Computed values

| crystal | space group | case | theory | remark | result | observed |
|---|---|---|---|---|---|---|
| BaZnO2 | P3121, #152 | uniaxial [1-100] strain of -1% | Hartree-Fock | - | energy relative to the unstrained cell 0.591 meV/atom; uniaxial stress, positive in tension -1.057 GPa | - |
| Al2B4N3P3 | C222, #21 | uniaxial [100] strain of +3% | DFT (r2SCAN) | - | volume 10.4 Å³/atom | - |
| Ta2Pd | I4/mcm, #140 | - | MS-PBEl | - | formation energy -0.14 eV/atom | - |
| NaHgBiBr3Cl3 | P1, #1 | - | r2SCAN0 | - | theoretical band gap 4.89 eV | - |
| Li3EuBi2S6 | C2/m, #12 | - | MACE-MPA-0 (machine-learned potential) | without LO-TO splitting | highest zone-center phonon frequency 264 cm-1 | - |
| cubic CaSnO3 | - | - | DFT (PBEsol) | - | bulk modulus 162 GPa | CaSnO3 (Pnma): bulk modulus 166 GPa (powder, ultrasonic interferometry) |
| HfVCN | P-6m2, #187 | keeping the HfNbCN lattice | DFT (PBEsol) | doubtful: the average over energy may be far from the value at the Fermi level itself, and can even change the other way | density of states within about 0.2 eV of the Fermi level 0.209 states/eV per atom | - |
| Sc2CH2 | P-3m1 | - | HSE06+D3(BJ) | - | formation energy -0.81 eV/atom | - |
| LaPtGe3 | I4mm, #107 | uniaxial [001] strain of -1.5% | MACE-MPA-0 (machine-learned potential) | - | energy relative to the unstrained cell 1.295 meV/atom; uniaxial stress, positive in tension -1.329 GPa | - |
| CdIn2SnO6 | R-3, #148 | - | DFT (PBEsol) | - | mean electron effective mass 0.17 m_e | - |
| Ca2OTe | P4/nmm | - | PET-OMat-S (machine-learned potential) | without LO-TO splitting | highest zone-center phonon frequency 402 cm-1 | - |
| ZrMoW2N2 | Amm2 | - | DFT (r2SCAN) | - | formation energy -0.42 eV/atom | - |
| In2AlAs3 | P63mc | - | r2SCAN+D3(BJ)-ATM | - | theoretical smallest direct gap 0.779 eV | - |
| Mg2Zn3Al | R-3m, #166 | - | N12 | - | volume 16.7 Å³/atom | - |
| CdSe | Fm-3m, #225 | -1.2% (110) biaxial strain | DFT (PBEsol) | - | density of states within about 0.2 eV of the Fermi level 0.297 states/eV per atom; mean Fermi velocity 4.226 10⁵ m/s; energy relative to the unstrained cell 2.283 meV/atom; mean in-plane stress, positive in tension -1.429 GPa | - |
| ordered PdGe0.2Si0.8 | P4/mmm, #123 | keeping the Ru5GeSi4 lattice | DFT (r2SCAN) | - | phonon-limited resistivity at 300 K 12.6 μΩ cm | - |